Crystal & Symmetry & Case & Functional & Result & experiment \\
\hline
SSeTeZn$_3$ & P3m1, No. 156 & neutral S-site vacancy (VS), biaxial ε$_∥$ = +0.75%, (0001) plane in the ordered lattice's basis, cell size 24 atoms, μ$_i$ at pure-element values & DFT (PBE) & defect formation enthalpy ΔH$_{f}$ 3.08 eV & - \\
Zr$_{2}$N$_{2}$S & #12 & point defect Cl$_\text{S}$, under +2.4% of biaxial strain in the (11-20) plane, 1 in 7 & revPBE & computed max. energy gap near E$_{F}$ 0.721 eV; computed gap between the highest occupied and lowest unoccupied levels 0.000 eV & Zr2N2S (P63/mmc): optical gap = 2.9 eV (film, nanostructure, 99 nm, ellipsometry) \\
hcp Y(10$\bar{1}$0) surface & - & 15.6 Å film & DFT (r2SCAN) & workfunction 3.38 eV & Y (P63/mmc): work function = 3.1 eV (photoelectric measurement) \\
BaCuRuAs$_{2}$ & #119 & neutral point defect V$_\text{Ru}$, 25-atom cell, from the pure elements & DFT (PBE) & defect formation enthalpy ΔH$_{f}$ 0.29 eV & - \\
B2 NiAl & Pm-3m & - & DFT (PBE) & average volume per atom 12.1 Å^3/atom & volume = 11.96 Å³/atom (diffraction) \\
InGaS3 & R3c & Sn substituting for In, 1 in 6 & DFT (PBE) & a-axis length 6.457 angstrom; lattice constant c 17.43 angstrom; mean distance between the dopant and its 6 nearest neighbours 2.643 angstrom; relative change in volume per atom 1.178 % & - \\
Ge2N2O & Cmc21 & - & DFT (PBE) & bulk modulus B 80 GPa & - \\
Te(0001) surface & #152 & 4.0 Å film & DFT (r2SCAN) & surface energy 0.39 J m-2 & - \\